DFT results

LDA run on AlIn₃P₄ in Cm finished: computed E_gap = 1.16 eV; vs lab value: AlIn3P4 (alloy, P63mc): band gap = 2.05 eV (nanostructure, 300 K, cathodoluminescence)
HSE06@PBE run on 1T-HfS₂, +2.25% shear strain between [1-100] and [0001] finished: computed E_gap = 1.72 eV; vs lab value: HfS2 (P-3m1): band gap = 1.96 eV (n-type)
GGA-PBE run on HfZrS₄ in C2/m finished: computed E_gap = 0.76 eV
GGA-PBEsol run on Cu3Au-type ScIr₃, on the lattice of ScPt3 finished: computed E_gap = 0.00 eV
LDA run on LaScAl₂O₆ in I4̄2m finished: computed E_gap = 2.93 eV
r²SCAN run on KScO₂ in R3̄m, -0.8% biaxial strain in the (0001) plane finished: computed E_gap = 4.15 eV
revPBE run on Hf₃GeO₈ in P4̄m2 finished: computed E_gap = 1.18 eV
GGA-PBEsol run on V₃Fe₃Co₂ in P4̄m2, +1% biaxial strain in the (001) plane finished: computed E_gap = 0.00 eV
GW (G0W0 from PBE) run on B20 RuSi (remark: doubtful: the step to a band edge, which was taken from another method's bands, may not hold here) finished: computed E_gap = 0.31 eV; vs lab value: band gap = 0.31 eV (activated resistivity)
GGA-PBEsol run on Pb₅SiC₂ in P3m1, -1.5% biaxial strain in the (0001) plane finished: computed E_gap = 0.00 eV
GFN1-xTB (tight binding) run on wurtzite SiGe in P63mc finished: computed E_gap = 0.46 eV; vs lab value: Si0.5Ge0.5 (alloy, amorphous): optical gap = 1.45 eV (film, hydrogenated a-Si,Ge:H, about 50 at.% Ge, glow discharge, Tauc plot)
r2SCAN+rVV10 run on Bi₂Sb₂Se₃STe₂ in Cm finished: computed E_gap = 0.69 eV
GGA-PBE run on InCrO3 in R3c, -1% biaxial strain in the (11-20) plane finished: computed E_gap = 0.84 eV
PBE0@PBE run on WMoS₃Se, two-dimensional structure, -0.8% uniaxial strain in its plane, at right angles to a shortest lattice vector finished: computed E_gap = 2.91 eV
HSE06@PBE run on AuGaGeSe4 in I-4 finished: computed E_gap = 1.25 eV
GGA-PBE run on NaCu₃O₂ in R3̄m finished: computed E_gap = 1.32 eV